{"compound": "3R-WS2", "space_group": "R3m", "system": "sheet, 1 layer", "method": "PBE0", "calculated band-gap energy [eV]": 2.98, "measured": "WS2 (R3m): optical gap = 2.0 eV (nanostructure, 1 layer, 295 K, photoluminescence)"}
{"compound": "Cu3Se2", "space_group": "Cm, No. 8", "system": "lithium substitutional on copper (LiCu) (7-fold site), 1 of 18 replaced", "method": "PET-MAD-S 1.6 (machine-learned potential)", "energy of substitution [eV]": -1.51}
{"compound": "AlGaP2", "space_group": "Cm, No. 8", "method": "PBEsol", "D_calc [g/cm3]": 3.246, "⟨d_NN⟩ [Å]": 2.359, "lattice parameter along the a axis [Å]": 16.79, "cell parameter along the b axis [Å]": 3.860, "unit-cell parameter c [Å]": 7.720, "β angle of the conventional unit cell [degrees]": 103.3}
{"compound": "PdTiMoS6", "space_group": "Cm, No. 8", "system": "sheet, 1 ML", "method": "PBE", "calculated band-gap energy [eV]": 0.00}
{"compound": "AlGaO3(11-20) surface", "space_group": "R3c, No. 161", "system": "slab thickness = 7.3 Å", "method": "HSE06@PBE", "calculated E_g (direct) [eV]": 4.100, "measured": "AlGaO3 (alloy, R-3c): band gap = 6.45 eV (film, XPS energy-loss onset)"}
{"compound": "Li2CuVS4", "space_group": "P-42m, No. 111", "method": "PBEsol", "B_0 [GPa]": 18}
{"compound": "Cd4Zn2Te5S", "space_group": "P1, No. 1", "method": "Stillinger-Weber (force field)", "arithmetic mean of the Voigt and Reuss shear moduli [GPa]": 22.38, "VRH Young's modulus [GPa]": 58.59, "frequency of the highest optical mode at Γ in the computed cell [cm^-1]": 401.9, "energy of mixing ΔE_mix (reference states: Cd2ZnTe3 and Cd2ZnS3, both in space group C2) [meV atom⁻¹]": 17.09, "Poisson's ratio (Hill)": 0.309, "longitudinal wave velocity of the polycrystalline aggregate [km/s]": 3.765}
{"compound": "β-NaFeO2-type magnesium silicon nitride(010) surface", "system": "slab thickness = 16.2 Å", "method": "vdW-DF2", "remark": "doubtful: it includes the strain energy of another functional's geometry", "γ_surf [J/m²]": 2.00}